Simulation summary

formula, symmetry, case, theory, remark, result, lab value
Pd1 Sb2 U1, P4/nmm, (001) in-plane biaxial strain of +2%, HSE12s, -, density of states within about 0.4 eV of the Fermi energy 0.386 states/eV per atom; largest local magnetic moment (spin contribution) 2.024 Bohr magnetons, -
Cr1 O6 Sb2, P4_2/mnm, -, PET-OMat-S (machine-learned potential), -, average volume per atom 12 A^3/atom, -
Hg1 Li2 S2 Se2 Sn1, Fmm2, -, DFT-PBEsol, -, lowest Γ-point phonon frequency excluding acoustic modes (imaginary reported as negative) 39.07 1/cm, -
Al5 P1 Ru6, Immm, -, PET-OMat-S (machine-learned potential), -, lowest Γ-point phonon frequency excluding acoustic modes (imaginary reported as negative) 106.0 1/cm, -
SrMgLa2O5, Immm, -, DFT-PBEsol, -, formation energy from the elements -3.1 eV/atom, -
Co1 Mo3 Ni2 Si3, P3m1, -, MACE-MPA-0 (machine-learned potential), -, bulk modulus B0 176 GPa, -
Li2SiO3, Cmc21, -, rigid-ion Morse (force field), -, average volume per atom 10 A^3/atom, volume 9.84 Å³/atom (diffraction)
Fe1 Ir3, P6_3/mmc, -, DFT-PBEsol, not the ground state, density of states within about 0.2 eV of the Fermi energy 1.230 states/eV per atom; spin polarisation of the electronic states near the Fermi level 43.11 %; largest local magnetic moment (spin contribution) 2.335 Bohr magnetons, -
C4H10F4GeS2, P21/c, at 3 GPa, r²SCAN+rVV10, doubtful, electron effective mass m* 1.93 m_e, -
As3 Be4 Rb1, P4/mmm, -, sX-LDA, -, theoretical band-gap energy 0.8 eV, -
Fe3 Ni7 Pd1 Pt1, Pmmm, -, HSE12s, doubtful: the cell isn't fully relaxed, average volume per atom 13 A^3/atom, -
F1 Ge1 Sr1, R-3m, -, SevenNet-l3i5 (machine-learned potential), -, average volume per atom 22 A^3/atom, -
Zr2RhNiCu2In2, P-4m2, -, HISS, -, theoretical band-gap energy 0.0 eV, -
Co6 Ge1 V1, P4/mmm, (001) in-plane biaxial strain of -1%, DFT-r2SCAN, doubtful, density of states within about 0.2 eV of the Fermi energy 1.022 states/eV per atom; spin polarisation of the electronic states near the Fermi level -45.47 %; largest local magnetic moment (spin contribution) 1.769 Bohr magnetons, -
Ca1 La1 Te4 Y2, P2/m, -, DFT (LDA), doubtful: it includes the strain energy of another functional's geometry, formation energy from the elements -1.5 eV/atom, -
Au1 Pd3, Cmmm, P = 3 GPa, DFT-HSE06, -, theoretical band-gap energy 0.0 eV, -
Ag2 Mg1 Sc1, P4/mmm, -, PET-OMat-S (machine-learned potential), -, modulus of rigidity (Hill average) 25.40 GPa; aggregate Young's modulus Y (VRH) 67.53 GPa; C11 81.14 GPa; C12 55.26 GPa; C13 58.81 GPa; C33 85.90 GPa, -
Co1 Cu2 In3, P-3m1, -, DFT-PBEsol, -, C33 180.0 GPa; C44 28.70 GPa; Voigt-Reuss-Hill Poisson ratio ν_VRH 0.371; polycrystalline longitudinal sound velocity 4.145 km s⁻¹; transverse sound velocity vt of the polycrystalline aggregate 1.877 km s⁻¹; ΘD (elastic) 252.0 K, -
tetragonal SrMoO4, -, -, vdW-DF2, -, average volume per atom 16 A^3/atom, volume 14.59 Å³/atom (diffraction)
Sb1 Sc1 Y1, I4/mmm, -, optB86b-vdW+U, -, density of states within about 0.2 eV of the Fermi energy 1.386 states/eV per atom, -
CaIrO3-type Ga2O3, Cmcm, -, DFT-HSE06, -, theoretical direct band gap 3.309 eV, "Ga2O3 (β, C2/m): smallest direct gap 4.9 eV (ARPES)"
Fe1 Pd3 Pt4, I4/mmm, -, DFT-PBEsol, -, average volume per atom 14 A^3/atom, -
Pd2 Sb1 Sc1, Fm-3m, -, r²SCAN+SOC, -, density of states within about 0.4 eV of the Fermi energy 0.317 states/eV per atom, -
Sr4Ru2CoNiSi4, C2, -, DFT-HSE06, -, density of states within about 0.4 eV of the Fermi energy 0.516 states/eV per atom, -